DFT results

Compound, Symmetry, Theory, Mean atomic volume [A^3/atom], experiment
NaRbSiS₃, No. 2, r2SCAN+rVV10, 25.6, -
BiSrO₃, No. 167, r2SCAN meta-GGA, 15.6, BiSrO3 (P21/c): volume 15.38 Å³/atom (diffraction)
Ga₃InMg₃, No. 12, r2SCAN meta-GGA, 21.1, -
Zn₂AuBa₂, No. 12, r2SCAN meta-GGA, 30.9, -
KLYF, No. 14, r2SCAN meta-GGA, 13.7, -
SnIn₄Mg₄, No. 139, r2SCAN meta-GGA, 23.5, -
YV2Ru2, I4/mmm, r2SCAN meta-GGA, 17.6, -
Sn₂Ga₂Ca₃, No. 71, r2SCAN meta-GGA, 27.3, -
GaCuPt₆, No. 225, r2SCAN meta-GGA, 14.7, -
PbMgRa, No. 129, r2SCAN meta-GGA, 36.2, -
MoYRa₂O₆, No. 71, r2SCAN+U, 15.3, -
C₁₂H₁₂CrO₆, No. 161, r2SCAN+rVV10, 9.6, -
Y2Pt3ZnGe4, P-4m2, r2SCAN meta-GGA, 18.3, -
CoPdSn4, R-3m, r2SCAN meta-GGA, 20.9, -
PdSrSi, No. 198, r2SCAN meta-GGA, 23.2, -
Ga₃AuMg₃, No. 12, r2SCAN meta-GGA, 18.9, -
Sn₃Ir₄NiLa₂, No. 115, r2SCAN meta-GGA, 20.9, -
EuZn2Ge2, I4/mmm, r2SCAN meta-GGA, 19.5, -
VMnNaO₄, No. 63, r2SCAN+U, 12.4, "VMnNaO4 (Pnma): volume 12.49 Å³/atom (293 K, diffraction)"
LiYPaSe4, Imma, r2SCAN+rVV10, 28.5, -
copper(I) dichromate, No. 43, r2SCAN+U, 12.2, -
Cu₅AsBr₁₂, No. 12, r2SCAN+U+rVV10, 25.1, -
BaSeS, No. 66, r2SCAN+rVV10, 30.5, -
NpH₂P₂O₆, No. 12, r2SCAN+rVV10, 13.4, -
Hg₃Ac₂O₆, No. 12, r2SCAN meta-GGA, 19.1, -
Zn₂AgZr, No. 123, r2SCAN meta-GGA, 16.9, -
Mg4Zr5, I4/mmm, r2SCAN meta-GGA, 22.6, -
Ni13Al2, P-1, r2SCAN meta-GGA, 10.8, -
MoWTa₆, No. 139, r2SCAN meta-GGA, 17.4, -
ScTiCo2Sb2, Pmn21, r2SCAN meta-GGA, 17.7, -
BiZnPd₆Ba₂, No. 12, r2SCAN meta-GGA, 23.4, -
PtPd, No. 59, r2SCAN meta-GGA, 15.1, -